In1 Ir1 Mg2 O6 (R3), Ru_Ir defect, 1 in 4 | r²SCAN+rVV10 (remark: not the ground state) | net spin moment of the cell: 9 μB | largest spin moment on one atom: 1.766 μB
Au4 Ga1 Ge3 La2 (P4̄m2) | BEEF-vdW | density of states within about 0.4 eV of the Fermi level: 0.393 states/eV per atom
Cr5 Mn1 Si2 (P4̄m2), neutral V_Mn defect, 32-atom cell, from the pure elements | r²SCAN+rVV10 | formation energy: 2.2 eV
Ga2 In6 O8 Pt1 (Fm3̄m) | HSE06 hybrid DFT | formation energy: -1.5 eV per atom
CaTiF6 (Fm-3m), (001) surface, 4.1 Å film | DFT-LDA | electron affinity: 4.3 eV
SnGe2SiS8 (P-4) | MACE-MPA-0+D3(BJ) (machine-learned potential) | formation energy: -0.5 eV per atom
Cr1 Rh10 V1 (Cm) | r²SCAN+rVV10 | density of states within about 0.4 eV of the Fermi level: 1.091 states/eV per atom | energy of mixing from CrRh5 and VRh5 in the P-62m structure: -2.439 meV/atom
Ge3 Ni5 (P6₃/mcm), neutral Niᵢ defect, 32-atom cell | r2SCAN meta-GGA | density of states within about 0.4 eV of the Fermi level: 0.441 states/eV per atom
In1 O3 Sb1 (R3̄), isolated sheet, 2 layers | HSE06+D3(BJ) | electron affinity: 1.9 eV
ordered Cs₁.₅K₀.₅ScInO₄ (C2/m) | SevenNet-l3i5 (machine-learned potential) | volume: 17 Å³ per atom
Zr2Ta2Rh (I4/mmm), (101) surface, 13.0 Å film | r²SCAN+D3(BJ) (remark: doubtful: it includes the strain energy of another functional's geometry) | surface energy: 2.7 J/m²
MgHfIr2 (P4/mmm), (110) surface, 11.4 Å film | SCAN+rVV10 | calculated band gap: 0.0 eV
Br4 Hg1 Pb2 (C2/m), neutral V_Pb defect, 35-atom cell, from the pure elements | DFT (PBEsol) | formation energy: 1.5 eV
TaNbMnB4 (Imm2), Ti substituting for Ta, 1 in 5 | DFT (PBEsol) | lattice constant a: 3.050 Å | lattice constant b: 3.197 Å | lattice constant c: 13.55 Å | mean distance from the doped site to its 7 nearest neighbours: 2.314 Å | change in volume per atom: -0.558 %
orthorhombic calcium ferrate(IV), (100)-oriented surface, 7.9 Å film | SevenNet-l3i5 (machine-learned potential) | surface energy: 0.8 J/m²
A15 Ti₃Ir (Pm3̄n), Pd_Ti defect, 1 in 24 | HSE06 hybrid DFT | substitution energy: -0.9 eV
Au2 Bi1 In2 Sn1 (Cm) | HSE06 hybrid DFT | density of states within about 0.4 eV of the Fermi level: 0.371 states/eV per atom | energy of mixing from AuInBi and AuInSn in the R-3m structure: 5.666 meV/atom
alpha-zirconium nitride chloride (Pmmn), isolated sheet, 2 layers | r²SCAN+rVV10 | calculated band gap: 2.2 eV [lab value: bulk ZrNCl (R-3m): band gap 3.0 eV]
As2 Ga3 P1, thin film exposing the (010) face, about 10 Å thick ({10-10} on the underlying hexagonal axes) | HSEsol | calculated smallest direct gap: 1.785 eV
(100) Hf2 N1 Ni1 Zn1 surface (P4/nmm), 11.9 Å film | r2SCAN meta-GGA | density of states within about 0.2 eV of the Fermi level: 0.457 states/eV per atom
Ta2WVS8 (Pmm2) | r²SCAN+D3(BJ) | density of states within about 0.4 eV of the Fermi level: 0.294 states/eV per atom | spin polarisation near the Fermi level: -9.90 % | largest spin moment on one atom: 1.416 μB
HfTa5W6 (C2/m), neutral Ta vacancy (site 1 of 3), 24-atom cell | HSE06 hybrid DFT | density of states within about 0.4 eV of the Fermi level: 0.793 states/eV per atom
Ag15 Au1 In4 (P4/mmm), neutral Au_In defect (site 1 of 2), 40-atom cell, from the pure elements | DFT (PBEsol) | formation energy: 0.0 eV
(100) Ca1 Co1 Si1 surface (P4/nmm), 13.5 Å film | HSE06 hybrid DFT | density of states within about 0.2 eV of the Fermi level: 0.503 states/eV per atom
Au4 In3 Sb3 (P3m1) | BEEF-vdW | density of states within about 0.2 eV of the Fermi level: 0.393 states/eV per atom
B4 Fe1 W7 (Imma), middle pair | DFT (PBEsol) | density of states within about 0.4 eV of the Fermi level: 0.584 states/eV per atom | spin polarisation near the Fermi level: -5.01 % | net spin moment of the cell: 2.249 μB | largest spin moment on one atom: 1.019 μB
Zr12C6AsP2Se3 (P-62m) | DFT (PBEsol) | volume: 16 Å³ per atom
(110) In2 Zn1 Zr3 surface (P4/mmm), 8.7 Å film | DFT (PBEsol) | surface energy: 1.5 J/m²
Au1 In1 Pd2 Sn2, thin film exposing the (101̄0) face, about 12 Å thick (on the ordered crystal's own axes) | HSE06 hybrid DFT | density of states within about 0.2 eV of the Fermi level: 0.314 states/eV per atom
Cs1 Cu1 La2 Se4 (Cmcm), Sb_Se defect (next to 1 Cu), 1 in 16 | DFT (PBEsol) (remark: doubtful: the moment doesn't fit the electron count, so bands are partly filled on this k-mesh) | net spin moment of the cell: 0.753 μB | largest spin moment on one atom: 0.128 μB
1T-NbS2 (P-3m1), Se substituting for S, 1 in 18 | r²SCAN+D3(BJ)-ATM | density of states within about 0.4 eV of the Fermi level: 0.520 states/eV per atom
Ta4Mo3 (R3m), Nb substituting for Mo (next to 1 Mo and 7 Ta), 1 in 12 | HSE06 hybrid DFT | density of states within about 0.4 eV of the Fermi level: 0.757 states/eV per atom